Simulation summary

| formula | symmetry | theory | remark | result | expt. |
|---|---|---|---|---|---|
| NiPtW₂ | Pmmm | r²SCAN | - | K0 296 GPa | - |
| CuCoNb | Imma | r²SCAN | doubtful: the cells may be in different spin or electronic states, so their differences needn't come from the stated change | ρ 8.941 g/cm^3; mean distance to the closest neighbouring atom 2.528 Å; cell parameter a 4.768 Å; b lattice parameter 4.798 Å; lattice parameter c 6.995 Å; ⟨dNN⟩ (Nb site, 16-fold coordination) 2.868 Å | - |
| CsCl-type PdMg | - | PBEsol | - | atomic volume 15.5 Å3/atom | volume 15.78 Å³/atom (diffraction) |
| NbTa₂P₃ | P6̄2m | PET-OMat-S (machine-learned potential) | - | atomic volume 18.0 Å3/atom | - |